{"compound": "Y₂AlSi₂", "space_group": "Immm", "system": "biaxially strained by +1% in the (001) plane", "experiment": "unstrained Y2AlSi2 (Immm): volume 20.17 Å³/atom (diffraction)", "method": "r²SCAN", "cell volume per atom [Å3/atom]": 20.7}
{"compound": "Ni₂B", "space_group": "I4/mcm", "system": "pressure: 1.5 GPa", "experiment": "Ni2B (I4/mcm) at ambient pressure: volume 8.82 Å³/atom (diffraction)", "method": "PET-MAD-S 1.6 (machine-learned potential)", "cell volume per atom [Å3/atom]": 8.5}
{"compound": "ScHfSnN", "space_group": "P6₃mc", "method": "optB88-vdW", "average DOS within approximately ±0.2 eV of the Fermi level [states/eV per atom]": 0.397}
{"compound": "RbAsCl₃F", "space_group": "P1", "method": "HSE06", "remark": "doubtful: it includes the strain energy of another functional's geometry", "formation energy referenced to the C2 phases of RbAsF₄ and RbAsCl₄ [meV per atom]": -7.162}